DFT results

Crystal	Symmetry	Case	Theory	Remark	Result	experimental value
In<sub>2</sub>AlN<sub>3</sub>	P-3m1	-	PBEsol	without LO-TO splitting	maximum zone-center phonon frequency (no LO-TO splitting) 604 cm-1	-
c-BAs	-	-	LDA (VWN)	-	m<sub>h</sub>* (harmonic average over directions) 0.234 m_0	-
cubic antiperovskite Ca<sub>3</sub>NSb	-	uniaxially strained by -0.8% along [001]	TASK	-	m<sub>h</sub>* (harmonic average over directions) 0.265 m_0	-
TaMo<sub>3</sub>N<sub>4</sub>	P-6m2	-	RPBE	doubtful: it includes the strain energy of another functional's geometry	E<sub>f</sub> -0.60 eV per atom	-
Rb<sub>3</sub>VO<sub>8</sub>	I-42m	-	PBEsol	-	conduction-band effective mass 3.18 m_0	-
cubic BaF<sub>2</sub>	Fm-3m	10 GPa	PBE	-	volume per atom 18.3 A^3/atom	BaF2 (Fm-3m) at ambient pressure: volume = 19.86 Å³/atom (diffraction)
layered LiCoO2	R-3m	-	PBEsol	-	elastic stiffness constant C<sub>33</sub> 225.6 GPa; elastic stiffness constant C<sub>44</sub> 63.05 GPa; Hill-averaged Poisson ratio 0.259; polycrystalline longitudinal elastic wave velocity v<sub>l</sub> 7.415 km/s; transverse acoustic velocity v<sub>T</sub> in polycrystalline form 4.230 km/s; Θ<sub>D</sub> (elastic) 703.0 K	Poisson's ratio = 0.24 (pulse-echo ultrasound), longitudinal speed of sound = 6.961 km/s (polycrystal, 95% dense, ultrasonic pulse-echo), transverse speed of sound = 4.09 km/s (roughly, at 95% of full density, by pulse-echo ultrasound, on a textured polycrystal)
alpha-Sn	-	uniaxially strained by -0.8% along [110]	PBEsol	-	theoretical electronic band gap 0.00 eV	unstrained Sn (α, Fd-3m): band gap = 0.0 eV (0 K)